ScRhNiIn (F-43m) by GGA-PBEsol (remark: without LO-TO splitting) → ω_max(Γ) 237 1/cm
Sn2InNi3 (P6/mmm), -1.5% isotropic strain within the (0001) plane by vdW-DF-cx → average DOS within approximately ±0.2 eV of the Fermi level 0.410 states/eV per atom, energy relative to the unstrained structure 5.686 meV atom⁻¹, average of the two in-plane principal stresses (tension taken as positive) -3.904 GPa
CaAgKSeS (P-1) by GGA-PBEsol → incompressibility 18 GPa
AgCuHgSnTe4 (I-4), at 8 GPa by HSE → calculated minimum direct energy gap 0.555 eV
Mo2WTaP4 (Pmm2) by r2SCAN+D3(BJ)-ATM → volume per atom 14.6 A^3/atom
InHgSbS (Cm) by HSE → volume per atom 30.9 A^3/atom
RuRh3 (Pm-3m), same cell size and shape as Rh3Co by TPSS → average DOS within approximately ±0.2 eV of the Fermi level 1.133 states/eV per atom, ⟨vF⟩ 5.417 10⁵ m/s
ErTlTe2 (R-3m) by MACE-MPA-0 (machine-learned potential) (remark: not the ground state) → formation enthalpy -1.07 eV per atom
CaAl2As2 (R-3m), on the lattice of CaIn2As2 by GW (G0W0 from r2SCAN) → calculated electronic band gap 0.89 eV
MgZnO2 (P-3m1), at 20 GPa by HSE → calculated electronic band gap 4.31 eV; vs experiment: MgZnO2 (alloy, P63mc): band gap = 4.5 eV (film)
AuPdCa2P2 (P-6m2) by HSE → average DOS within approximately ±0.2 eV of the Fermi level 0.141 states/eV per atom
WPtBaO6 (P312) by r²SCAN → lowest Γ-point phonon frequency excluding acoustic modes (imaginary reported as negative) 81.52 1/cm, average electronic part of the relative permittivity 4.716, polarization-averaged long-wavelength refractive index 2.172, refractive index difference ne − no -0.512
La2Sc2InN5 (R3m) by PET-OMat-S (machine-learned potential) → volume per atom 14.5 A^3/atom
VO (P-62m) by r²SCAN → magnetic moment per atom 0.51 μB/atom
Cd2BaF6 (Immm) by GGA-PBEsol → volume per atom 15.0 A^3/atom
AuPdIn (C2/m) by GGA-PBEsol (remark: without LO-TO splitting) → ω_max(Γ) 166 1/cm
Hf2SSeTe2 (Imm2) by vdW-DF3-opt1 → average DOS within approximately ±0.2 eV of the Fermi level 0.206 states/eV per atom
BiAlSe (P21/m) by HSE06+D3(BJ) (remark: without LO-TO splitting) → ω_max(Γ) 406 1/cm
Pt2IBr3 (P1), -2% isotropic strain within the (001) plane by HSE → calculated electronic band gap 2.34 eV
CdAt2 (P42/nmc) by LDA → highest Γ-point phonon frequency of the simulation cell 160.7 1/cm
YGa (Cmcm), on the lattice of YSi by r2SCAN+D3(BJ)-ATM → average DOS within approximately ±0.2 eV of the Fermi level 0.700 states/eV per atom, ⟨vF⟩ 3.299 10⁵ m/s
Al2Ni3Mo (P4/mmm) by PET-OMat-S (machine-learned potential) → elastic stiffness c44 136.7 GPa, Hill-averaged Poisson ratio 0.344, longitudinal wave velocity of the polycrystalline aggregate 5.993 km/s, vt (polycrystal) 2.920 km/s, Debye temperature (elastic) 422.3 K
Ta7Ti (P4/mmm), same cell size and shape as TiMo7 by r²SCAN → average DOS within approximately ±0.2 eV of the Fermi level 1.300 states/eV per atom
Ta4C3O (Pm-3m) by r²SCAN → density ρ 14.52 g cm⁻³, mean NN distance 2.230 Å, cell parameter a 4.460 Å, mean bond length at the C site for 6-fold coordination 2.230 Å, mean bond length at the O site for 6-fold coordination 2.230 Å
B2Al2PSb2As (C2) by r²SCAN (remark: without LO-TO splitting) → ω_max(Γ) 600 1/cm
AlSbO4 (I-4) by r²SCAN → density ρ 3.090 g cm⁻³, mean NN distance 1.768 Å, cell parameter a 5.379 Å, unit-cell parameter c 7.904 Å
AlNiP (P-6m2), on the lattice of MgNiP by HSE → magnetic moment per atom 0.00 μB/atom
Be2Zn2TeSe3 (Pm), -2% biaxial strain in the (100) plane by HSE → calculated electronic band gap 2.23 eV
InGa4As5 (I-4m2) by GFN1-xTB (tight binding) (remark: without LO-TO splitting) → ω_max(Γ) 254 1/cm
Zn2Cd4SeTe5 (P3m1) by PET-MAD-S 1.6 (machine-learned potential) → incompressibility 42 GPa
In2Y2Se5S (Cm), ε_[001] = -4.5%, uniaxial by PET-OMat-S+D3(BJ) (machine-learned potential) (remark: without LO-TO splitting) → ω_max(Γ) 288 1/cm
Co2LaSi2 (Fmmm) by GGA-PBEsol (remark: doubtful: it relaxed to a cell whose proportions differ from the given one's by over 8%) → average DOS within approximately ±0.4 eV of the Fermi level 0.775 states/eV per atom, highest Γ-point phonon frequency of the simulation cell 388.0 1/cm